Computed values

Q: What does WC give for a BeCd$_3$Te$_4$(100) slab in #121 (thickness t = 9.4 Å)?
A: The computed band gap is 0.63 eV.

Task: estimate the r2SCAN result for CaRhSi in #129.
Answer: computed band gap 0.00 eV

In the lab, bulk Sr2CdTeO6 (P21/c) shows a band gap of 3.8 eV (powder, diffuse reflectance).
Q: What does HSE06 give for a Sr$_2$CdTeO$_6$(010) slab in #12 (thickness t = 8.6 Å)?
A: The computed band gap is 2.86 eV.

Q: What does HSE06 give for AuGaS$_2$ in #9?
A: The computed band gap is 2.36 eV.

Task: estimate the HSE12s+SOC result for a (110) film of BaSr$_2$Zn (thickness ≈ 8 Å, indices referred to the ordered cell, La substituted for the outermost Ba).
Answer: computed band gap 0.00 eV

Q: What does LDA give for the (010) surface of LaCoC in P21/c (9.3 Å film)?
A: The computed band gap is 0.00 eV.

Q: What does HSE06 give for a Hf$_3$ZrC$_2$Sn$_2$(11$\bar{2}$0) slab in #156 (thickness t = 5.0 Å)?
A: The computed band gap is 0.00 eV.

Task: estimate the sX-LDA result for a PtPdTe$_2$Se$_2$(010) slab in #14 (thickness t = 6.5 Å).
Answer: computed band gap 0.19 eV

Q: What does HISS give for a CuCdAlTe$_3$(010) slab in #8 (thickness t = 8.7 Å)?
A: The computed band gap is 2.44 eV.

Task: estimate the DSH result for As$_4$O$_2$Se$_3$S in #8.
Answer: computed band gap 1.58 eV

As measured, bulk TaAl (phase not stated) has a band gap of 0 eV (metallic, no gap).
Task: estimate the HSE06 result for the (110) surface of TaAl in I41/amd (11.1 Å film).
Answer: computed band gap 0.00 eV

Experiment gives bulk BiNbO4 (phase not stated) a band gap of 3.5 eV.
Task: estimate the HSE06 result for the (101) facet of BiNbO$_4$ (bismuth niobate) in #88 (thickness t = 9.6 Å).
Answer: computed band gap 4.37 eV

Q: What does HSE06 give for Mg8Pt4Pd2ZnIn in P2/m?
A: The computed band gap is 0.00 eV.

Measurements on WSe2 (P63/mmc) find a band gap of 1.2 eV (n-type).
Task: estimate the TASK result for 3R-tungsten diselenide in #160.
Answer: computed band gap 1.40 eV

Task: estimate the r2SCAN+D3(BJ) result for ErHCl in #166.
Answer: computed band gap 0.00 eV

Q: What does vdW-DF-cx give for a Rh$_2$In$_2$Sn(100) slab in #127 (thickness t = 3.5 Å)?
A: The computed band gap is 0.00 eV.